Computed values

Q: What does PET-OMAD-S (machine-learned potential) give for hcp elemental tantalum in P6<sub>3</sub>/mmc?
A: The atomic volume is 18.1 Å³ per atom.
When Ta (P-421m) is measured, the volume is 18.44 Å³/atom (295 K, diffraction).

Q: What does MACE-MPA-0 (machine-learned potential) give for Co2RhPt in P3m1?
A: The atomic volume is 13.3 Å³ per atom.

Task: estimate the DFT-PBEsol result for FeCo<sub>2</sub>NiB<sub>2</sub> in Fmm2.
Answer: atomic volume 8.5 Å³ per atom

Task: estimate the MACE-MPA-0 (machine-learned potential) result for yttrium orthoscandate (YScO<sub>3</sub>) in R-3c.
Answer: atomic volume 12.8 Å³ per atom

Q: What does DFT-PBEsol give for CrCdSTe in P3m1?
A: The atomic volume is 21.1 Å³ per atom.

Q: What does DFT-PBEsol give for Hf<sub>3</sub>SnO<sub>8</sub> in P4/mmm?
A: The atomic volume is 10.7 Å³ per atom.

Q: What does DFT (LDA) give for CaPd<sub>5</sub> in P6/mmm?
A: The atomic volume is 17.0 Å³ per atom.
Experiment gives CaPd5 (P6/mmm) a volume of 16.15 Å³/atom (diffraction).

Task: estimate the DFT-PBEsol result for PbTiTa2Se8 in Cm.
Answer: atomic volume 26.5 Å³ per atom

Q: What does DFT-PBE give for GaAlP<sub>2</sub> in P3m1 (+1.2% (11-20) biaxial strain)?
A: The atomic volume is 21.2 Å³ per atom.

Q: What does AM05 give for RbSbF6 in R-3 (-1.2% biaxial strain in the (10-10) plane)?
A: The atomic volume is 17.5 Å³ per atom.

Task: estimate the DFT-PBEsol result for ordered CdS0.25Se0.25Te0.5 in #6 (-1.2% (001) biaxial strain).
Answer: atomic volume 29.9 Å³ per atom

Task: estimate the DFT-PBEsol result for Ta<sub>2</sub>WSi<sub>6</sub> in C222.
Answer: atomic volume 14.0 Å³ per atom

Task: estimate the PBE+D3(BJ) result for BiVSe<sub>4</sub> in Cm.
Answer: atomic volume 23.1 Å³ per atom

Task: estimate the MACE-MPA-0 (machine-learned potential) result for Ba<sub>2</sub>TiMoS<sub>6</sub> in P-3m1.
Answer: atomic volume 23.2 Å³ per atom

Q: What does PET-MAD-S 1.6 (machine-learned potential) give for CdHgZnS3 in P3m1 (+1% biaxial strain in the (0001) plane)?
A: The atomic volume is 23.9 Å³ per atom.

Task: estimate the SevenNet-l3i5 (machine-learned potential) result for B20 CoSi in P213.
Answer: atomic volume 10.9 Å³ per atom

Q: What does PET-OMat-S+D3(BJ) (machine-learned potential) give for Mo<sub>2</sub>Se<sub>3</sub>Te in P3m1 (-0.75% (0001) biaxial strain)?
A: The atomic volume is 20.6 Å³ per atom.

Task: estimate the SevenNet-l3i5 (machine-learned potential) result for CoPt<sub>3</sub>Si<sub>4</sub> in Pm.
Answer: atomic volume 14.4 Å³ per atom

Q: What does DFT-PBE give for Pb<sub>3</sub>HfSn<sub>2</sub>O<sub>9</sub> in P4/mmm?
A: The atomic volume is 14.1 Å³ per atom.

Task: estimate the SevenNet-0 (machine-learned potential) result for Ag<sub>4</sub>FCl<sub>3</sub> in P4/mmm (+0.5% (110) biaxial strain).
Answer: atomic volume 21.0 Å³ per atom

Q: What does DFT (LDA) give for HfZr<sub>3</sub>O<sub>8</sub> in C222?
A: The atomic volume is 13.8 Å³ per atom.

Task: estimate the PBE+rVV10L result for BaSrZr2S6 in P-6m2.
Answer: atomic volume 24.7 Å³ per atom

Task: estimate the DFT (LDA) result for rock-salt RbBr in Fm-3m.
Answer: atomic volume 37.1 Å³ per atom
Experimentally, it has a volume of 40.65 Å³/atom (diffraction).

Q: What does DFT-PBEsol give for Cd<sub>6</sub>S<sub>5</sub>Se in P-3m1?
A: The atomic volume is 20.1 Å³ per atom.

Q: What does PET-OMat-S+D3(BJ) (machine-learned potential) give for 1T-HfSe2 in P-3m1?
A: The atomic volume is 24.3 Å³ per atom.

Task: estimate the DFT-PBE result for Nb<sub>2</sub>CSi in Pmmn (at p = 12 GPa).
Answer: atomic volume 13.5 Å³ per atom

Q: What does DFT-PBEsol give for tetragonal Mo2B in I4/mcm (-1% biaxial strain in the (001) plane)?
A: The atomic volume is 11.8 Å³ per atom.
Experimentally, unstrained Mo2B (I4/mcm) has a volume of 12.15 Å³/atom (diffraction).

Task: estimate the PET-OMat-S (machine-learned potential) result for Sn<sub>4</sub>CuAu<sub>3</sub> in P-3m1 (+2% (0001) biaxial strain).
Answer: atomic volume 23.3 Å³ per atom

Q: What does PET-OMat-S (machine-learned potential) give for MnFe<sub>2</sub>Ni<sub>3</sub> in Pmmm (-1.2% (100) biaxial strain)?
A: The atomic volume is 11.2 Å³ per atom.

Q: What does DFT-PBE give for nickelous oxide (NiO) in Fm-3m (at p = 20 GPa) (remark: doubtful)?
A: The atomic volume is 8.3 Å³ per atom.
When NiO (Fm-3m) at ambient pressure is measured, the volume is 9.12 Å³/atom (diffraction).

Task: estimate the DFT-PBEsol result for orthorhombic ZnGeN2 in Pna21 (+1.5% biaxial strain in the (001) plane).
Answer: atomic volume 11.6 Å³ per atom
As measured, unstrained ZnGeN2 (Pna21) has a volume of 11.40 Å³/atom (diffraction).

Task: estimate the PET-OMat-S (machine-learned potential) result for the Mg-Sn-Bi compound MgSnBi2 in R3m, rhombohedral.
Answer: atomic volume 33.7 Å³ per atom